* PdNiIn2 [Fm-3m], (110) surface, 6.8 Å film: HSE06 (remark: doubtful: it includes the strain energy of another functional's geometry) surface energy per unit area 0.97 J/m^2
* monoclinic Sn2PtS4Se2 [Cm, no. 8], 2D form, layer count 1: HSE06+D3 (remark: doubtful) VBM depth below vacuum 6.54 eV
* Ta4VMoC4 [P-1]: N12 D(E) averaged from about 0.4 eV below to about 0.4 eV above EF 0.583 states/eV per atom
* cubic HfNbMnCo [F-43m, no. 216], (1 1 0) facet, 6.5 Å thick: TASK work function φ 3.86 eV
* tetragonal LaRuSn3 [I4mm, no. 107], Sb on the Sn site (6-fold site), site fraction 1/15: rev-vdW-DF2 D(E) averaged from about 0.4 eV below to about 0.4 eV above EF 0.414 states/eV per atom
* rhombohedral PdAu2Sn3 [R-3c, no. 167]: AM05 D(E) averaged from about 0.4 eV below to about 0.4 eV above EF 0.367 states/eV per atom
* monoclinic PbS [P21/m, no. 11], (0 1 0) facet, 4.0 Å thick: r2SCAN (remark: doubtful) VBM depth below vacuum 4.89 eV [observed: PbS (Fm-3m): ionisation energy = 5 eV (photoemission threshold)]
* orthorhombic Cd3Hg2SeTe4 [Imm2, no. 44]: r²SCAN+D3(BJ) orientationally averaged effective hole mass (harmonic average) 0.114 m₀
* Mg4Sc3Ag [P4/mmm], (110) surface, 9.8 Å film: r2SCAN work function φ 3.82 eV
* tetragonal FeRh4PtGa2 [P4/mmm, no. 123]: r2SCAN (remark: doubtful) average volume per atom 13.8 Å3/atom
* rhombohedral Sr2Pd3Ge [R-3m, no. 166], neutral Ge-on-Pd antisite, cell size N_atoms = 24: MVS D(E) averaged from about 0.4 eV below to about 0.4 eV above EF 0.394 states/eV per atom
* tetragonal Tl2PtCl5Br [I4mm, no. 107], neutral Pt vacancy, 36-atom supercell, elemental reference states: SevenNet-l3i5 (machine-learned potential) formation enthalpy 2.75 eV
* monoclinic Sn2WMo2S10 [Cm, no. 8], 2D form, layer count 1: r²SCAN+D3(BJ) conduction band minimum below the vacuum level 5.47 eV
* orthorhombic Ti5C4O [Immm, no. 71]: HSE06 calculated Eg 0.00 eV
* orthorhombic Ni4Al [Imma, no. 74]: PET-OMat-S (machine-learned potential) formation energy per atom -0.27 eV per atom
* trigonal PtSeTe [P3m1, no. 156], (11-20) facet, 5.9 Å thick: r²SCAN+SOC work function φ 5.15 eV
* monoclinic K2TeBr6 [P21/c, no. 14]: HSE06 cell parameter a 7.599 Å, unit-cell edge length b 8.136 Å, unit-cell edge length c 13.02 Å, β (conventional cell) 124.9 ° [observed: a = 7.52, b = 7.57, c = 13.04 Å (powder X-ray diffraction, on the paper's own axes)]
* Hf2Ti2Se7Te [Pm], sheet, 1 layer: rVV10 cleavage energy Ecl 0.41 J/m^2
* rhombohedral InAsF6 [R-3, no. 148], (11-20) facet, 3.8 Å thick: HSE06 calculated lowest direct bandgap 5.702 eV
* Ba2CuO3 [Immm], (100) surface, 9.4 Å film: r2SCAN surface energy per unit area 1.32 J/m^2
* Ni6Zn8Ga [R-3]: PBEsol+DMFT largest paramagnetic-state d-shell local moment at long times 0.044 Bohr magnetons, maximum equal-time d-shell moment 0.896 Bohr magnetons, quasiparticle mass enhancement 1/Z 1.185
* orthorhombic Cs2PdSb2 [Cmcm, no. 63]: LAK (remark: doubtful: it includes the strain energy of another functional's geometry) formation energy per atom -0.61 eV per atom
* titanite-type CaGe2O5 [C2/c, no. 15], Cr on the Ca site, site fraction 1/4: PBEsol+DMFT largest paramagnetic-state d-shell local moment at long times 3.930 Bohr magnetons, maximum equal-time d-shell moment 3.969 Bohr magnetons
* monoclinic Fe3Co8Pd2 [C2/m, no. 12]: EAM (force field) bulk modulus 161 GPa
* Zn3SeTe2 [P63mc]: PET-OMat-S (machine-learned potential) average volume per atom 27.6 Å3/atom
* monoclinic TiCl2 [C2/m, no. 12], 2D form, layer count 1: rev-vdW-DF2 conduction band minimum below the vacuum level 4.52 eV
* trigonal Hf2TaS4Se2 [P3m1, no. 156], neutral Se-on-Ta antisite, 36-atom supercell, elemental reference states: r²SCAN+rVV10 formation enthalpy 3.54 eV
* tetragonal Zr2WSi2 [P4/mbm, no. 127]: PET-OMat-S (machine-learned potential) formation energy per atom -0.74 eV per atom
* RhPt2 [I41/amd], (101) surface, 7.6 Å film: r2SCAN average nearest-neighbour interatomic distance 2.665 Å, extent of the slab's atomic coordinates along the surface normal 6.927 Å, minimum interatomic distance 2.608 Å
* trigonal PdTe2 [P-3m1, no. 164], S on the Te site, site fraction 1/36: LDA (remark: doubtful: it includes the strain energy of another functional's geometry) ΔE_sub 0.23 eV
* monoclinic Sc4SbS2 [P21/m, no. 11], Se on the S site, site fraction 1/8: HSE06 (remark: doubtful: it includes the strain energy of another functional's geometry) ΔE_sub 0.75 eV
* tetragonal Cs2PoCl2Br4 [I4/mmm, no. 139], (1 0 1) facet, 18.8 Å thick: HISS+SOC (remark: doubtful: it includes the strain energy of another functional's geometry) surface energy per unit area 0.05 J/m^2